{"compound": "tetragonal LiBeP", "space_group": "P4/nmm", "method": "full matrix elements in PBEsol, on HSE06's bands", "μ_n computed using full matrix elements [cm² V⁻¹ s⁻¹]": 270}
{"compound": "CuAu-type NiPt", "method": "DFT (r2SCAN)", "maximum local magnetic moment [Bohr magnetons]": 0.97, "saturation magnetization [T]": 0.57, "magnitude of the spin polarisation P at the Fermi energy [%]": 61, "E(lowest non-FM order) − E(FM) [meV per magnetic atom]": 37, "experimental value": "Ni0.5Pt0.5 (alloy, Fm-3m): ordered moment 0.28 μB (for Ni, magnetic diffuse neutron scattering); NiPt (disordered, Fm-3m): saturation moment per atom 0.25 μB (disordered, vibrating sample magnetometer)"}
{"compound": "CdAl4As4Se", "space_group": "R3m", "method": "hybrid DFT (HSE06)", "HSE06 lattice thermal conductivity in the a direction at 300 K from the phonon BTE [W/m-K]": 21.79, "lattice thermal conductivity along the b axis at 300 K from the Boltzmann transport equation with HSE06 [W/m-K]": 21.79, "HSE06 κ_ph(300 K) along the crystallographic c axis from the Peierls–Boltzmann equation [W/m-K]": 5.84, "Λ_50 at 300 K (phonon BTE, HSE06) [nm]": 78.7, "average isotopically pure lattice thermal conductivity at 300 K (BTE, HSE06) [W/m-K]": 16.62, "fractional four-phonon scattering rate Γ_4/Γ_tot of heat-carrying phonons at 300 K from the HSE06 Boltzmann transport equation (BTE) [%]": 14.7}
{"compound": "Nb4CrSi3", "space_group": "I4/mcm", "system": "(210) surface", "method": "DFT (r2SCAN)", "specific surface energy [J m⁻²]": 2.50}